- Ca3SnTe4 (space group R-3m): DFT-HSE06 E_f -1.43 eV per atom
- Ag2HgGeSe3S (space group Cm): DFT-HSE06 computed Eg^dir 0.83 eV
- Ag2SO3 (space group P21/c): DFT-HSE06 computed Eg^dir 3.48 eV [expt.: optical gap 3.31 eV (powder, UV-vis diffuse reflectance)]
- AgCdSeF (space group Pmma), (210) surface: DFT-r2SCAN (remark: perhaps lowered by a distortion) E_surf 0.09 J m⁻²
- Tl3SbS3 (space group R3m): r2SCAN+rVV10 net magnetic moment μ 0.00 Bohr magnetons per atom
- CaNdAlO4 (space group I4mm), (100) surface: r2SCAN+rVV10 E_surf 1.70 J m⁻²
- V7W (space group R-3m): DFT-r2SCAN E_f -0.02 eV per atom
- La5Hg2 (space group C2/c): DFT-r2SCAN atomic volume 32.6 Å^3/atom
- Cu2CoTeO6 (space group I212121): DFT-HSE06 computed Eg^dir 2.81 eV, calculated density 6.20 g/cm3
- Li3FeF6 (space group R-3): Boltzmann equation in r2SCAN mean phonon Γ/ω (r2SCAN, 300 K) 27.4 %
- Ba2ZnSi2O7 (space group C2/c): strained cells' levels (r2SCAN, without spin-orbit coupling) CBM deformation potential E_def 4.1 eV
- Cr3MnGa2 (space group P4mm), without spin polarization: DFT-r2SCAN atomic volume 12.0 Å^3/atom
- Ca2Er3Te6 (space group C2/m): DFT-r2SCAN bulk resistivity at room temperature 35.3 uOhm cm
- NaCaTa2O6 (space group R32): DFT-r2SCAN RMS Fermi velocity vF,rms 5.76 10⁵ m/s, plasma energy along the a direction 3.72 eV, plasma frequency along the b axis 3.72 eV, intraband plasma frequency for c-axis polarisation 3.88 eV
- Ca6GeO8 (space group Fm-3m): DFT-HSE06 highest Γ-point phonon frequency without LO–TO splitting (HSE06) 550 cm⁻¹, IR intensity of the strongest mode (HSE06) 3116 km/mol per formula unit, HSE06 total integrated infrared absorption intensity per unit volume 48.07 km/mol per Å³, HSE06 intensity of the strongest IR band as a share of the total IR intensity 31 %
- YInSe2 (space group R-3m), start: r²SCAN: GW (G0W0 from r2SCAN) computed energy gap 1.74 eV
- SbAsSe3 (space group Pnma): HSE06+D3 net magnetic moment μ 0.00 Bohr magnetons per atom
- Ca2Si5N8 (space group Cc): r2SCAN, of the electrons alone, at long wavelengths birefringence magnitude 0.024, refractive index n 2.014
- AgHg2InSe4 (space group I-42m), temperature: 300: DFT-HSE06 4-phonon scattering normalised by total scattering for heat-transporting modes at 300 K (phonon Boltzmann equation, HSE06 hybrid DFT) 42.3 %, MFP below which phonons contribute 50% of κ_lat at 300 K (HSE06, BTE) 29.9 nm
- HgCdSeS (space group R3m), (11-20) surface: DFT-r2SCAN ionization energy 5.84 eV
- spinel ZnFe2O4 (space group Fd-3m): DFT-r2SCAN G 71 GPa, Young's modulus 188 GPa [expt.: shear modulus 62.5 GPa (single crystal, Hill average of ultrasonic elastic constants of Watanabe et al.)]
- ordered Mg0.25Hg0.75Te (space group P-43m): r2SCAN+rVV10 computed Eg^dir 0.36 eV
- cristobalite-like BPO4: DFT-r2SCAN calculated density 2.79 g/cm3, E_hull (compound itself excluded from the hull) -180 meV per atom, cohesive energy Ec 5.94 eV per atom [expt.: density 2.81 g/cm³]
- ordered AlSb0.5P0.5 (space group I-42d): DFT-r2SCAN a-axis lattice thermal conductivity at 300 K (r2SCAN, phonon BTE) 32.11 W/(m·K), b-axis κl at T = 300 K obtained by solving the BTE with the r²SCAN functional 32.11 W/(m·K), κL along c at 300 K (r2SCAN-BTE) 29.73 W/(m·K), MFP below which phonons contribute 50% of κ_lat at 300 K (r²SCAN, BTE) 600.6 nm, isotopically pure average lattice thermal conductivity at 300 K (r2SCAN, BTE) 31.70 W/(m·K), r2SCAN BTE 4ph share of heat-carrying phonon scattering at T = 300 K 6.6 %
- Ca4Au5Ge3 (space group P-6m2): r2SCAN, for the best-conducting or the mean polarisation (remark: above a zero of ε1 at 2.29 eV that is too damped to count) ħω_p of the lowest plasmon (most conductive polarisation or polarisation average) 11.48 eV
- TiSn4O10 (space group P42/mnm): DFT-HSE06 atomic volume 11.7 Å^3/atom
- Ba3LaO4 (space group C2/m): phonons alone in r2SCAN, at 300 K electron mean free path λ at 300 K (r2SCAN, with any SOC correction) 7.9 nm, phonon-limited electrical resistivity at 300 K 33.18 uOhm cm
- ordered Ta0.5Nb0.5O2 (space group C2/m): DFT-r2SCAN electronic contribution to the dielectric constant from r2SCAN 8.36
- ordered CuIn0.5Al0.5SeS (space group P1), (01-1) surface: DFT-r2SCAN E_surf 0.49 J m⁻²
- Th6PtC4 (space group C2/m), temperature: 300: Boltzmann equation in r2SCAN+rVV10 average frequency-normalised phonon linewidth at 300 K (Boltzmann transport, r2SCAN) 5.08 %, coherence fraction κC/(κP + κC) at 300 K from r2SCAN BTE calculations 17.39 %
- Sr2Rh12Sn7 (space group P-6): r2SCAN, from the optical spectrum Drude plasma energy ħω_p 1.77 eV
- Sr8Bi5Cl (space group I-4): DFT-HSE06 highest Γ-point phonon frequency without LO–TO splitting (HSE06) 139 cm⁻¹, IR intensity of the strongest mode (HSE06) 487 km/mol per formula unit, HSE06 total integrated infrared absorption intensity per unit volume 4.66 km/mol per Å³, HSE06 intensity of the strongest IR band as a share of the total IR intensity 20 %, strongest IR-active phonon frequency from the HSE06 hybrid functional 109 cm⁻¹